Pr2Ni2Cd (P4/mbm): calculated and measured properties

Lattice constant a: expt.: 7.529 Å (single crystal, single-crystal X-ray diffraction) | calculated: PBE 7.517 Å
Volume: expt.: 21.60 Å³/atom (diffraction) | calculated: PBE 22.06 Å³/atom; r2SCAN 21.83 Å³/atom
Lattice constant c: expt.: 3.809 Å (diffraction) | calculated: PBE 3.903 Å